Computed values

At the mBJ level, Sc3RbK2Te6 (space group Cm) (remark: doubtful) shows an effective mass of electrons of 0.84 m₀.

At the SevenNet-0 (machine-learned potential) level, LiCuSc2Te4 (space group I-42m) shows a Hill shear modulus of 8.36 GPa, a Young's modulus (Voigt–Reuss–Hill average) of 23.24 GPa, a C11 of 41.52 GPa, a C12 of 30.34 GPa, a C13 of 32.10 GPa and a C33 of 44.33 GPa.

At the r²SCAN level, PdRb2AsP (space group P2_1/m) (-1.2% biaxial strain parallel to (001)) (remark: without LO-TO splitting) shows a maximum zone-center phonon frequency (no LO-TO splitting) of 406 1/cm.

At the LDA level, YBO3 (space group P2_1/m) (at the lattice parameters of LaBO3) shows a calculated E_g (direct) of 4.418 eV.

At the PET-OMAD-S (machine-learned potential) level, Ir5Re (space group Cmmm) shows an atomic volume of 14.1 Å^3/atom.

According to r²SCAN, Ti3MoSi2 (space group Cmmm) has an intrinsic resistivity at 300 K of 55.9 micro-ohm cm.

According to DD-RSH-CAM, SrMgO4 (space group C2) has a calculated E_gap of 7.40 eV.

At the r²SCAN level, CaTi2N3 (space group Immm) shows a N(E) within ~0.2 eV of E_F of 0.379 states/eV per atom, a directionally averaged bare plasma frequency of 2.893 eV and a ρ × λ (directional average) of 20.69 10⁻¹⁶ Ω m².

At the HSE06 level, Ca2Ni3As (space group R-3m) shows a calculated E_gap of 0.00 eV.

According to B3LYP, Al2InNP2 (space group I-4m2) has a calculated E_g (direct) of 1.549 eV.

According to PET-OMAD-S (machine-learned potential), Ta4AlGe (space group I422) has a lowest optical phonon frequency at Γ (imaginary shown as negative) of 92.03 1/cm.

According to rVV10, Hf2Te2Se5S3 (space group P1) has an effective mass of electrons of 0.14 m₀.

As measured, unstrained HfO2 (monoclinic, P21/c) has a static permittivity of 17. According to r²SCAN, monoclinic HfO2 (+2.25% shear deformation between [001] and [010]) has an ε(0) of 17.7.

Measurements on unstrained SnZnCu2S4 (I-4) find a highest zone-centre phonon of 352 cm⁻¹ (single crystal, polarised Raman scattering). At the HSE12s level, SnZnCu2S4 (space group I-4) (ε_[001] = +1%, uniaxial) (remark: without LO-TO splitting) shows a maximum zone-center phonon frequency (no LO-TO splitting) of 360 1/cm.

According to HSE06+D3(BJ), Zr3S3Se2Te (space group R3) has a formation energy from the elements of -1.61 eV per atom.

According to r²SCAN-L, TiTaN (space group P31m) has a formation energy from the elements of -1.22 eV per atom.